With PET-OMat-S (machine-learned potential), we obtain for TiMnO3 (space group #161) (remark: not the ground state) an atomic volume of 11.1 Å³ per atom. In experiments on TiMnO3 (R-3), the volume is 10.89 Å³/atom (diffraction).
Calculations on NiAs-type CrTe (space group #194) (biaxially strained by -2% in the (0001) plane) with SevenNet-0 (machine-learned potential) yield an atomic volume of 22.9 Å³ per atom. Experimentally, unstrained CrTe (P63/mmc) has a volume of 21.31 Å³/atom (diffraction).
Calculations on Cd2SeTe (space group P3m1) with LDA yield an atomic volume of 30.2 Å³ per atom.
Calculations on PbSi2N4 (space group Pm) with MACE-MPA-0 (machine-learned potential) yield an atomic volume of 12.3 Å³ per atom.
With PET-OMat-S (machine-learned potential), we obtain for Ti6AlSiC4 (space group #187) an atomic volume of 12.4 Å³ per atom.
With BLYP, we obtain for bcc Co an atomic volume of 11.6 Å³ per atom. In experiments on Co (Fm-3m), the volume is 11.13 Å³/atom (291 K, diffraction).
Calculations on K2ZnF2Cl2 (space group #139) with PET-MAD-S 1.6 (machine-learned potential) yield an atomic volume of 23.2 Å³ per atom.
Calculations on GeSi2 (space group #164) with PET-MAD-S 1.6 (machine-learned potential) yield an atomic volume of 21.0 Å³ per atom.
With PET-MAD-S 1.6+D3(BJ) (machine-learned potential), we obtain for wurtzite GaP (space group P63mc) an atomic volume of 19.9 Å³ per atom. In the lab, GaP (F-43m) shows a volume of 20.24 Å³/atom (diffraction).
Calculations on CdZnS2 (space group #115) (biaxially strained by -1.5% in the (001) plane) with GGA-PBE yield an atomic volume of 22.7 Å³ per atom.
With rev-vdW-DF2, we obtain for ScHO2 (space group #36) an atomic volume of 10.6 Å³ per atom.
With GGA-PBE, we obtain for Ga3AlN4 (space group Pm) an atomic volume of 11.5 Å³ per atom.